We ran PBEsol on the (100) facet of BaCuBi [I41md, #109] (film 9.4 angstroms in thickness) and found that its DOS near E_F (about ±0.2 eV) is 0.408 states/eV per atom. When the neutral V(B) defect (site 1 of 2) in Cd3B2O6 [P-1, #2] (supercell size: 44 atoms) is calculated with PBEsol (remark: doubtful), the calculated largest eigenvalue gap in the neighborhood of the Fermi level is 0.986 eV. When the (10-10) surface of WPt5 [R32] (6.9 Å film) is calculated with LDA, the work function Φ is 5.2 eV. When the Cd(Hg) defect in Rb2NaHgF6 [Fm-3m, #225] (on 1 of 4 sublattice sites) is calculated with LDA (remark: doubtful: it includes the strain energy of another functional's geometry), the energy of substitution is -1.7 eV. When the Br(O) defect in geikielite (magnesium titanium trioxide) [R-3, #148] (on 1 of 24 sublattice sites) is calculated with r²SCAN+D3(BJ)-ATM, the net spin magnetic moment per cell is 1 μB and the maximum spin magnetic moment on a single atom is 0.370 μB. When the Zr(Ti) defect in Ti2SnO6 [P-31m, #162] (on 1 of 6 sublattice sites) is calculated with r2SCAN, the lattice constant a is 5.073 Å, the lattice parameter c is 4.450 Å, the average distance from the dopant site to its 6 nearest neighbors is 2.065 Å and the volume change per atom is 2.464 %. We ran TASK on the (11-20) facet of Ca2LaN2 [R-3m, #166] (film 7.4 angstroms in thickness) (remark: doubtful) and found that its work function Φ is 1.5 eV. We ran r2SCAN on a sheet of SiS [Cmc21] (2 layers) and found that its IP is 5.1 eV. We ran PBEsol on the Cl(S) defect in B1 lutetium monosulfide (doped with 25% chlorine) and found that its lattice constant a is 5.310 Å, its average distance from the dopant site to its 6 nearest neighbors is 2.678 Å and its volume change per atom is 0.185 %. We ran r²SCAN+SOC on the neutral V(Te) defect (site 1 of 5) in Pb5Sn3Te8 [Cmmm, #65] (32-atom cell, chemical potentials of the pure elements) (remark: doubtful: it includes the strain energy of another functional's geometry) and found that its energy of formation is 1.8 eV. When Mg3Y3IrPt2 [P31m, #157] is calculated with optB88-vdW, the DOS near E_F (about ±0.4 eV) is 0.673 states/eV per atom. We ran HISS+SOC on the (10-11) facet of calcium metastannate [R-3, #148] (film 4.5 angstroms in thickness) and found that its calculated E_gap is 4.7 eV. In experiments on bulk CaSnO3 (R-3), the band gap is 4.4 eV (powder, optical absorption).